{"formula": "tetragonal TiRhAl5", "sg": "#123", "case": "neutral V_Ti defect, periodic cell with 28 atoms", "xc": "r2SCAN", "average outward relaxation of the first-neighbor shell around the defect [Å]": -0.019, "maximum host-atom displacement [Å]": 0.042}
{"formula": "TiMo3S7Te", "sg": "P3m1", "case": "neutral O interstitial, 36-atom cell", "xc": "rVV10", "maximum host-atom displacement [Å]": 0.579}
{"formula": "TiCrP", "sg": "P-62m", "xc": "r2SCAN", "mean atomic volume [Å^3/atom]": 13, "experimental value": "volume 12.96 Å³/atom (diffraction)"}
{"formula": "tetragonal WRu2Si", "sg": "#123", "case": "(110) surface, thickness t = 4.0 Å", "xc": "r2SCAN+SOC", "surface energy γ [J/m²]": 2.8}
{"formula": "Co3Ni3Cu", "sg": "P63/m", "xc": "HSE06", "magnetization M [μB per atom]": 1.2}
{"formula": "BaZnAlSi2", "sg": "I-4m2", "case": "Co substituting for Si, 25% Co", "xc": "HSE06", "density of states N(E) averaged over approximately E_F ± 0.4 eV [states/eV per atom]": 0.304}
{"formula": "orthorhombic MnFeGe", "sg": "#59", "case": "(010) surface, thickness t = 3.8 Å", "xc": "mBEEF", "remark": "doubtful: it includes the strain energy of another functional's geometry", "surface energy γ [J/m²]": 1.6}
{"formula": "Ga5Al2As7", "sg": "Imm2", "xc": "r2SCAN", "lattice constant a [Å]": 4.014, "lattice parameter b [Å]": 28.07, "lattice constant c [Å]": 5.665}
{"formula": "monoclinic Ba2ThCu2Se5", "sg": "#12", "case": "(010) surface, thickness t = 8.4 Å", "xc": "HSEsol", "calculated minimum vertical band gap [eV]": 2.002}
{"formula": "tetragonal CaNb2Ru3", "sg": "#123", "case": "Au_Ru defect (14-fold site), substitution level 1/12", "xc": "r2SCAN", "lattice constant a [Å]": 3.213, "lattice constant c [Å]": 10.17, "mean dopant–neighbour distance over the 14 closest atoms [Å]": 2.958, "volume change per atom [%]": 1.560}
{"formula": "monoclinic SrAg3Ga2", "sg": "#12", "case": "(110) surface, thickness t = 4.1 Å", "xc": "r2SCAN", "surface energy γ [J/m²]": 0.9}
{"formula": "monoclinic Cd3Zn2S3Te2", "sg": "#8", "case": "Hg_Cd defect (site 2 of 3), substitution level 1/9", "xc": "WC", "remark": "doubtful: it includes the strain energy of another functional's geometry", "substitution energy E_sub [eV]": 0.8}
{"formula": "monoclinic Ta2Mo2Se7Te", "sg": "#6", "case": "neutral Se_Mo defect (next to 5 Se and 1 Te), periodic cell with 24 atoms", "xc": "MS-PBEl", "density of states N(E) averaged over approximately E_F ± 0.4 eV [states/eV per atom]": 0.419}
{"formula": "cubic MgZrPdCu", "sg": "#216", "case": "(110) surface, thickness t = 9.1 Å", "xc": "PBEsol", "surface energy γ [J/m²]": 1.5}
{"formula": "Hf4SSe6Te", "sg": "P3m1", "xc": "LDA", "density of states N(E) averaged over approximately E_F ± 0.4 eV [states/eV per atom]": 0.155}
{"formula": "monoclinic RhCu5", "sg": "#6", "xc": "LDA", "density of states N(E) averaged over approximately E_F ± 0.4 eV [states/eV per atom]": 0.578}
{"formula": "CrTi3C2N2", "sg": "P4mm", "case": "neutral Cr vacancy, 32-atom cell", "xc": "HSE06", "density of states N(E) averaged over approximately E_F ± 0.4 eV [states/eV per atom]": 0.090, "spin polarization near E_F [%]": -27.66, "cell spin magnetic moment [μ_B]": 2.636, "highest spin magnetic moment among all atomic sites [μ_B]": 2.432}
{"formula": "NbTi3O8", "sg": "Pmm2", "case": "N substituting for O (site 2 of 6), 1 in 16", "xc": "r2SCAN", "substitution energy E_sub [eV]": 2.9}
{"formula": "tetragonal W2Co", "sg": "#140", "case": "(101) surface, thickness t = 5.5 Å", "xc": "AM05", "density of states N(E) averaged over approximately E_F ± 0.2 eV [states/eV per atom]": 1.216}
{"formula": "Ti4WAl2C3", "sg": "R3m", "case": "neutral W vacancy, 40-atom cell", "xc": "r2SCAN+SOC", "density of states N(E) averaged over approximately E_F ± 0.4 eV [states/eV per atom]": 0.336}
{"formula": "1T-TiS2", "case": "Ni_Ti defect, substitution level 1/9", "xc": "LDA", "remark": "doubtful: it includes the strain energy of another functional's geometry", "substitution energy E_sub [eV]": 4.0}
{"formula": "Mg2BiN", "sg": "R-3m", "case": "neutral Bi interstitial, 28-atom cell", "xc": "SOGGA11", "density of states N(E) averaged over approximately E_F ± 0.4 eV [states/eV per atom]": 0.114}
{"formula": "MnS2", "case": "Fe substituting for Mn in a sheet, 8.33% Fe", "xc": "r2SCAN+rVV10", "workfunction [eV]": 6.0}
{"formula": "tetragonal TaRh5Ga4", "sg": "#123", "case": "(110) surface, thickness t = 6.2 Å", "xc": "r2SCAN", "workfunction [eV]": 4.7}